DFT results

According to CHGNet 0.3.0 (machine-learned potential), AuCu3-type UPb3 (Pm-3m) (remark: not the ground state) has a volume per atom of 29.2 Å3/atom. Measurements on it find a volume of 27.49 Å³/atom (diffraction).
At the r²SCAN+D3(BJ) level, silicon diselenide (#164) shows a reflectance R at λ = 589 nm of 30.47 %, an index of refraction n for 589 nm light of 3.431, an extinction coefficient k at 589 nm of 0.325, an index of refraction n for 193 nm light of 2.436 and an extinction coefficient k at 193 nm of 2.738.
At the GGA-PBEsol level, Zr3Co4Si4 (Immm) (-2.4% biaxial strain in the (001) plane, other dimensions held) shows a density of states within about 0.4 eV of the Fermi energy of 0.652 states/eV per atom, a strain energy per atom of 24.24 meV atom⁻¹ and an avg. in-plane stress (+ = tension) of -12.43 GPa.
According to r²SCAN, Pd2CuGa (#123) (under biaxial strain of +0.8% in the (001) plane) has a volume per atom of 13.8 Å3/atom.
At the r²SCAN level, SrRhO3 (#74) shows a magnetic moment per atom of 0.20 Bohr magnetons per atom.
According to PET-OMat-S (machine-learned potential), V3Mo2 (#166) (-1.5% axial strain in the [11-20] direction) has a strain energy per atom of 1.003 meV atom⁻¹ and a uniaxial stress (+ tensile, − compressive) of -1.601 GPa.
At the GGA-PBEsol level, Zr2PdSi2 (#71) (+2% axial strain in the [010] direction) shows a density of states within about 0.2 eV of the Fermi energy of 0.621 states/eV per atom, a strain energy per atom of 4.185 meV atom⁻¹ and a uniaxial stress (+ tensile, − compressive) of 4.066 GPa.
At the r²SCAN+rVV10 level, RhAgCu2 (Pmm2) shows a density of states within about 0.2 eV of the Fermi energy of 0.673 states/eV per atom.
According to SCAN, Al3B2Sb5 (I-4m2) has a directional harmonic mean hole mass ⟨1/m_h*⟩⁻¹ of 0.181 m0.
At the r²SCAN+D3(BJ) level, 3R-tantalum disulfide (under biaxial strain of +0.5% in the (0001) plane) shows a volume per atom of 19.6 Å3/atom. Experiment gives unstrained TaS2 (Fmm2) a volume of 35.06 Å³/atom (diffraction).
According to N12, Ti2MnRh2CoAl2 (#115) has a volume per atom of 12.9 Å3/atom.
At the HISS level, Mo3Co4Sn2 (#164) shows a computed energy band gap of 0.00 eV.
According to r²SCAN, Ba4Sn2Sb5 (#10) (same cell size and shape as Ba4Sn2Bi5) has a ⟨d_NN⟩ of 3.210 Å and a mean radius of the first coordination shell around the antimony site of 3.620 Å.
According to AM05, Cu2NiSn (#123) (remark: without LO-TO splitting) has a maximum zone-center phonon frequency (no LO-TO splitting) of 229 cm-1.
At the r²SCAN level, Ti8Ge (I4/mmm) (+1% uniaxial strain along [110]) shows a cell length a of 8.772 Å, a unit-cell edge length c of 3.929 Å, a mass per unit volume of 5.004 g/cm³, a ⟨d_NN⟩ of 2.829 Å, a d_min(Ge–first shell) of 2.813 Å and a first-shell Ge bond distance (max.) of 2.911 Å.
At the HSE06 level, Sn2BiSbS5 (#36) shows a computed energy band gap of 0.60 eV.
According to MACE-MPA-0+D3(BJ) (machine-learned potential), titanium nitride bromide (#166) (same cell size and shape as ZrNBr) has a ν (Hill average) of 0.214.
According to GGA-PBEsol, SnLaCuAsP (#8) has a volume per atom of 22.7 Å3/atom.
According to GW (G0W0 from r²SCAN), CuAgPO3 (Pc) has a computed energy band gap of 1.93 eV.
According to GGA-PBEsol, Ca2Cd4Zn3Ga (#115) has a volume per atom of 21.5 Å3/atom.
According to HSE12+SOC, Ti2Ta3Si4 (#14) (same cell size and shape as Hf2Ta3Si4) has a density of states within about 0.4 eV of the Fermi energy of 0.307 states/eV per atom.
According to GGA-PBEsol, Ba2MgSe2F2 (#115) has a CBM effective mass of 0.34 m0.
According to HSE06+D3, C7H9NO2S (#1) (at p = 2 GPa) (remark: doubtful) has a directional harmonic mean hole mass ⟨1/m_h*⟩⁻¹ of 2.246 m0.
According to vdW-DF-cx, Ni3Tl2Se2 (#166) (remark: doubtful: it includes the strain energy of another functional's geometry) has a formation energy from the elements of -0.12 eV atom⁻¹.